CoSe (P63/mmc): theory against experiment

Formation energy. Calculations give -0.164 eV/atom with SevenNet-l3i5 (machine-learned potential), -0.14 eV/atom with PET-OMat-S (machine-learned potential), -0.102 eV/atom with DFT (PBE), -0.219 eV/atom with DFT (PBEsol), -0.252 eV/atom with DFT (LDA) and -0.157 eV/atom with SevenNet-0 (machine-learned potential). Measurements give -14.6 kcal/mol, or -0.317 eV/atom (formation enthalpy, 298 K).

Volume. Calculations give 15.01 Å³/atom with MACE-MPA-0 (machine-learned potential), 15.74 Å³/atom with BLYP, 14.51 Å³/atom with SevenNet-0 (machine-learned potential), 15.38 Å³/atom with LAK, 14.28 Å³/atom with hybrid DFT (HSE06), 14.53 Å³/atom with WC, 13.62 Å³/atom with DFT (LDA), 14.75 Å³/atom with PET-OMat-S (machine-learned potential), 13.9 Å³/atom with PET-OMAD-S (machine-learned potential), 14.64 Å³/atom with DFT (PBE), 14.39 Å³/atom with DFT (r2SCAN), 14.71 Å³/atom with optB88-vdW, 14.92 Å³/atom with revPBE and 13.93 Å³/atom with DFT (PBEsol). Measurements give 15.12 Å³/atom (diffraction).